Computed values

Within HSE06, Zr6C2O [P42/mnm] (using the Ti6C2O cell parameters) is found to have a calculated band gap Eg of 0.00 eV.
TaCu5Al4 [P4/mmm] was studied in r2SCAN, where its calculated band gap Eg equals 0.00 eV.
Ca2Nb2O7 [C2/m] (+2% biaxial strain in the (001) plane) was studied in HSE06, where its calculated band gap Eg equals 5.62 eV. As measured, unstrained Ca2Nb2O7 (phase not stated) has a band gap of 4.3 eV (powder).
Ba3Nb2TiO9 [P-3m1] (P = 5 GPa) was studied in rMS-RPBEl, where its calculated band gap Eg equals 0.00 eV.
Ag2ZnAsSeS3 [P1] was studied in HSE06 (remark: doubtful: the cells may differ in a second way, such as a distortion that only some of them made, so their differences needn't come from the stated change), where its calculated band gap Eg equals 0.00 eV.
KAg3HfTe4 [P-43m] was studied in MVS, where its calculated band gap Eg equals 2.51 eV.
Within rSCAN, CdPbO3 [R-3] is found to have a calculated band gap Eg of 0.37 eV.
TaNb2Mo2W6 [Cm] (-1% biaxial strain in the (100) plane) was studied in HSE03, where its calculated band gap Eg equals 0.00 eV.
C14H12CoN2O10 [P-1] (P = 2 GPa) was studied in HSE06, where its calculated band gap Eg equals 2.59 eV.
MgSn3PbSe5 [Cm] was studied in PBEsol, where its calculated band gap Eg equals 0.00 eV.
MnGaB [Cmmm] was studied in SG4, where its calculated band gap Eg equals 0.00 eV.
Within HSE06, V5Pd [C2/m] (-2.25% biaxial strain in the (001) plane) is found to have a calculated band gap Eg of 0.00 eV.
CuSiBiS [R3m] was studied in vdW-DF2 (remark: doubtful: the gap is so narrow that the bands may be crossed or inverted), where its calculated band gap Eg equals 0.12 eV.
Ir2Co5 [R-3m] (under biaxial strain of +1.5% in the (0001) plane) was studied in PBEsol+DMFT, where its calculated band gap Eg equals 0.00 eV.
Within N12, MoMnNi6 [P-6m2] is found to have a calculated band gap Eg of 0.00 eV.
AgSnSb [F-43m] was studied in AM05+SOC, where its calculated band gap Eg equals 0.00 eV.
Sr2RuCoO6 [C2/m] was studied in MVS, where its calculated band gap Eg equals 0.00 eV.
Within DD-RSH-CAM, C7H10O5 [P21] (P = 1 GPa) is found to have a calculated band gap Eg of 9.47 eV.
CdZnSSe [R3m] (+2.25% shear strain between [1-100] and [0001]) was studied in HSE06, where its calculated band gap Eg equals 1.80 eV. Experiment gives Cd0.5Zn0.5S0.5Se0.5 (wurtzite, P63mc) a band gap of 2.45 eV (film, 300 K, optical transmission).
TiMo5NiPt [Pmm2] (using the TiTa5NiPt cell parameters) was studied in HSE06, where its calculated band gap Eg equals 0.00 eV.
Within WC, Y4N3 [R-3m] (at 16 GPa) is found to have a calculated band gap Eg of 0.00 eV.
C11H13ClN2O [P-1] was studied in B3PW91, where its calculated band gap Eg equals 4.55 eV.
Within LDA, Ga3Al2P4Sb [Imm2] (under biaxial strain of +3% in the (001) plane) is found to have a calculated band gap Eg of 0.66 eV.
Co3Ni4 [R3] (shear strain of +3% between the [1-100] and [0001] directions) was studied in WC, where its calculated band gap Eg equals 0.00 eV.